HSEsol predicts that Ga2Se2Te [#109] (-3% uniaxial strain parallel to [001]) has a volume of 28 Å^3/atom. In experiments on unstrained Ga2Se2Te (I41md), the volume is 28.26 Å³/atom (diffraction).
rSCAN predicts that Pb3HgS3Te [Pmm2] has a volume of 29 Å^3/atom.
PBEsol gives PbO2 [I41/amd] a volume of 16 Å^3/atom. In experiments on PbO2 (P42/mnm), the volume is 13.88 Å³/atom (diffraction).
PBEsol predicts that MgY3O [#221] has a volume of 22 Å^3/atom.